Simulation summary

Experimentally, ScBO3 (R-3c) has a linear thermal expansion coefficient of 1.24 10⁻⁶/K (calcite type, in the basal plane, 298 K). According to DFT-r2SCAN, calcite-type ScBO3 (space group R-3c) has an α_V/3 at 300 K (r2SCAN, full QHA) of 5.2 10⁻⁶/K, an absolute ratio of negative- to positive-Grüneisen mode contributions to thermal expansion at 300 K, calculated with r²SCAN of 3 %, a minimum principal CTE α_min at 300 K (r2SCAN) of 1.6 10⁻⁶/K and a largest principal thermal expansion coefficient at 300 K calculated with r2SCAN of 12.2 10⁻⁶/K.
At the DFT-r2SCAN level, HfTa3O6 (space group R-3) shows an α_V/3 at 300 K (r2SCAN, full QHA) of 3.4 10⁻⁶/K, an absolute ratio of negative- to positive-Grüneisen mode contributions to thermal expansion at 300 K, calculated with r²SCAN of 10 % and a lattice heat conductivity over linear thermal expansivity (λ_lat/α) at 300 K with the r2SCAN functional of 3.82 MW/m.
When AlScO3 (Pnma) is measured, the linear thermal expansion coefficient is 9 10⁻⁶/K (283 to 1373 K, high-temperature X-ray powder diffraction). According to DFT-r2SCAN, AlScO3 (space group C2/m) has an α_V/3 at 300 K (r2SCAN, full QHA) of 4.5 10⁻⁶/K and an absolute ratio of negative- to positive-Grüneisen mode contributions to thermal expansion at 300 K, calculated with r²SCAN of 2 %.
At the DFT-r2SCAN level, Al3Ni (space group Pnma) shows an α_V/3 at 300 K (r2SCAN, full QHA) of 12.2 10⁻⁶/K, an absolute ratio of negative- to positive-Grüneisen mode contributions to thermal expansion at 300 K, calculated with r²SCAN of 0.00 % and a product of the modulus of elasticity E and the squared mean coefficient of linear thermal expansion at 300 K from r²SCAN of 24.7 J/(m³ K²).
Experimentally, Lu2Si2O7 (C2/m) has a linear thermal expansion coefficient of 5.4 10⁻⁶/K (polycrystal, 295 to 1523 K, dilatometry up to 1250 °C). At the DFT-r2SCAN level, Lu2Si2O7 (space group C2/m) shows an α_V/3 at 300 K (r2SCAN, full QHA) of 2.0 10⁻⁶/K, an absolute ratio of negative- to positive-Grüneisen mode contributions to thermal expansion at 300 K, calculated with r²SCAN of 34 % and a thermoelastic relaxation strength at 300 K (r2SCAN) of 0.73 parts per thousand.
At the DFT-r2SCAN level, AlAsO4 (space group Cmmm) shows an α_V/3 at 300 K (r2SCAN, full QHA) of 6.2 10⁻⁶/K, an absolute ratio of negative- to positive-Grüneisen mode contributions to thermal expansion at 300 K, calculated with r²SCAN of 0.00 % and a lattice heat conductivity over linear thermal expansivity (λ_lat/α) at 300 K with the r2SCAN functional of 8.20 MW/m.
According to DFT-r2SCAN, VTiO3 (space group R3c) has an α_V/3 at 300 K (r2SCAN, full QHA) of 6.5 10⁻⁶/K, an absolute ratio of negative- to positive-Grüneisen mode contributions to thermal expansion at 300 K, calculated with r²SCAN of 0.00 % and a lattice heat conductivity over linear thermal expansivity (λ_lat/α) at 300 K with the r2SCAN functional of 2.57 MW/m.
According to DFT-r2SCAN, NbAlO3 (space group P-6m2) has an α_V/3 at 300 K (r2SCAN, full QHA) of 5.0 10⁻⁶/K and a lattice heat conductivity over linear thermal expansivity (λ_lat/α) at 300 K with the r2SCAN functional of 9.23 MW/m.
In experiments on ZnO (P63mc), the linear thermal expansion coefficient is 4 10⁻⁶/K (average coefficient). According to DFT-r2SCAN, ZnO has an α_V/3 at 300 K (r2SCAN, full QHA) of 4.2 10⁻⁶/K and an absolute ratio of negative- to positive-Grüneisen mode contributions to thermal expansion at 300 K, calculated with r²SCAN of 28 %.
According to DFT-r2SCAN, TiIrSbO6 (space group P42nm) has an α_V/3 at 300 K (r2SCAN, full QHA) of 3.4 10⁻⁶/K, an absolute ratio of negative- to positive-Grüneisen mode contributions to thermal expansion at 300 K, calculated with r²SCAN of 11 % and a lattice heat conductivity over linear thermal expansivity (λ_lat/α) at 300 K with the r2SCAN functional of 5.35 MW/m.
At the DFT-r2SCAN level, CaAs2O6 (space group P-31m) shows an α_V/3 at 300 K (r2SCAN, full QHA) of 6.2 10⁻⁶/K, an absolute ratio of negative- to positive-Grüneisen mode contributions to thermal expansion at 300 K, calculated with r²SCAN of 2 % and a lattice heat conductivity over linear thermal expansivity (λ_lat/α) at 300 K with the r2SCAN functional of 2.84 MW/m.
At the DFT-r2SCAN level, PtGeO4 (space group P2/m) shows an α_V/3 at 300 K (r2SCAN, full QHA) of 5.1 10⁻⁶/K and an absolute ratio of negative- to positive-Grüneisen mode contributions to thermal expansion at 300 K, calculated with r²SCAN of 0.00 %.